DFT results

crystal, symmetry, case, expt., functional, remark, result
willemite-II Si3N4, -, "neutral point defect V_{Si}, 28-atom cell", undoped Si3N4 (amorphous): band gap 5.0 eV (approximate value), GGA-PBEsol, -, calculated largest energy gap near the Fermi level 3.318 eV; calculated occupied-unoccupied gap 0.000 eV
WMoS2Se2, "Cm, no. 8", "point defect Te_{S} (next to 1 Mo and 2 W), 1 in 12", "WMoS2Se2 (alloy, P63/mmc): optical gap 1.74 eV (nanostructure, UV-Vis absorbance)", GGA-PBE, -, calculated largest energy gap near the Fermi level 0.919 eV; calculated occupied-unoccupied gap 0.919 eV
InGaO3, "R32, no. 155", -, "InGaO3 (β-Ga2O3 type, C2/m): band gap 3.3 eV (approximate)", rSCAN, -, calculated largest energy gap near the Fermi level 2.288 eV; calculated occupied-unoccupied gap 2.288 eV
BC8 C, -, "point defect Sn_{C}, 1 in 32", "undoped C (diamond, Fd-3m): band gap 5.4 eV (0 K)", r2SCAN meta-GGA, -, calculated largest energy gap near the Fermi level 1.723 eV; calculated occupied-unoccupied gap 1.723 eV
WMoSTe3, "P3m1, no. 156", -, -, r2SCAN meta-GGA, -, calculated largest energy gap near the Fermi level 0.527 eV; calculated occupied-unoccupied gap 0.527 eV
LiYS2, R-3m, -, -, HSE06 hybrid DFT, -, calculated largest energy gap near the Fermi level 2.906 eV; calculated occupied-unoccupied gap 2.906 eV
In3GaAl2P6, "P3m1, no. 156", -, -, HSEsol, -, calculated largest energy gap near the Fermi level 1.626 eV; calculated occupied-unoccupied gap 1.626 eV
Sc9Al9SN17, "P31m, no. 157", -, -, HSE06 hybrid DFT, -, calculated largest energy gap near the Fermi level 3.300 eV; calculated occupied-unoccupied gap 0.000 eV; maximum atom-resolved spin moment 0.183 μB
GeSn5N8, F-43m, -, -, HSE06@PBE, -, calculated largest energy gap near the Fermi level 1.498 eV; calculated occupied-unoccupied gap 1.498 eV
YAlO3, "Imma, no. 74", "neutral point defect Al_{Y}, 40-atom cell", -, GGA-PBEsol, -, calculated largest energy gap near the Fermi level 4.308 eV; calculated occupied-unoccupied gap 4.308 eV
SrMgSe2, "R-3m, no. 166", "point defect Ag_{Sr}, under -1.5% of biaxial strain in the (0001) plane ({111} on the underlying cubic axes), 1 in 7", -, PBE+D3, -, calculated largest energy gap near the Fermi level 2.085 eV; calculated occupied-unoccupied gap 0.000 eV
Sr2H2ClBr, "P4mm, no. 99", -, -, HSE06@PBE, -, calculated largest energy gap near the Fermi level 5.035 eV; calculated occupied-unoccupied gap 5.035 eV
HfZr2TiO8, "Pm, no. 6", -, -, LDA+U, -, calculated largest energy gap near the Fermi level 3.547 eV; calculated occupied-unoccupied gap 3.547 eV
TiPN3, "Amm2, no. 38", -, -, HSE06 hybrid DFT, -, calculated largest energy gap near the Fermi level 1.737 eV; calculated occupied-unoccupied gap 1.737 eV
rutile GeO2, P42/mnm, "N substituting for O, 1 in 16", "undoped GeO2 (rutile, P42/mnm): band gap 4.68 eV (10 K, optical absorption)", HSE06@PBE, doubtful, calculated largest energy gap near the Fermi level 2.749 eV
SiGeO4, "Pnc2, no. 30", -, -, HSE06@PBE, -, calculated largest energy gap near the Fermi level 5.326 eV; calculated occupied-unoccupied gap 5.326 eV